## tetragonal Hf₃Zr₃TiN₇ (I4mm)
DFT (PBE) results
mean atomic volume: 12 Å^3/atom

## rhombohedral Au₂PdSn₃ (R-3c)
DFT (PBEsol) results
mean atomic volume: 21 Å^3/atom

## rock-salt TlI
DFT (PBE) results
mean atomic volume: 46 Å^3/atom
experiment: TlI (Pm-3m): volume 36.99 Å³/atom (diffraction)

## monoclinic Sn₂SiGe₃ (Cm), +0.5% strain applied along the [010] axis
GFN1-xTB (tight binding) results
mean atomic volume: 26 Å^3/atom

## trigonal ordered Ga₀.₇₅Al₀.₂₅As (P3m1), +1.5% strain applied along the [0001] axis
DFT (PBEsol) results
mean atomic volume: 23 Å^3/atom

## orthorhombic CaPbTi₂O₆ (Pmm2)
DFT (PBEsol) results
mean atomic volume: 13 Å^3/atom

## monoclinic Co₁₀Pd₅Ni (Pm), -1% strain applied along the [001] axis
EAM (force field) results
mean atomic volume: 12 Å^3/atom

## monoclinic ordered Ge₀.₄Si₀.₆ (C2/m), +2.4% biaxial strain parallel to (001)
GFN1-xTB (tight binding) results
mean atomic volume: 23 Å^3/atom

## argutite (GeO₂)
PBE+D3(BJ)-ATM results
mean atomic volume: 10 Å^3/atom
experiment: volume 9.26 Å³/atom (diffraction)

## tetragonal Mg₄PbP₂As₂ (P4/mmm)
DFT (PBEsol) results
mean atomic volume: 24 Å^3/atom

## hexagonal TaMo₃As₄ (P-6m2)
PET-MAD-S 1.6 (machine-learned potential) results
mean atomic volume: 17 Å^3/atom

## tetragonal WReO₆ (P4/mmm), -1.2% biaxial strain parallel to (001)
SevenNet-0 (machine-learned potential) results
mean atomic volume: 14 Å^3/atom

## orthorhombic CaCdMn₂Bi₄ (Pmm2)
DFT (PBEsol) results
mean atomic volume: 25 Å^3/atom

## tetragonal ordered Mg₀.₅Zn₀.₅Se (P4/mmm)
DFT-LDA results
mean atomic volume: 19 Å^3/atom

## trigonal ordered Ge₀.₆₂₅Si₀.₃₇₅ (P3m1), +1% biaxial strain parallel to (0001)
Tersoff (force field) results
mean atomic volume: 22 Å^3/atom

## tetragonal V₂O₅ (I4/mmm)
DFT (PBE) results
mean atomic volume: 16 Å^3/atom
experiment: V2O5 (Pmmn): volume 12.91 Å³/atom (diffraction)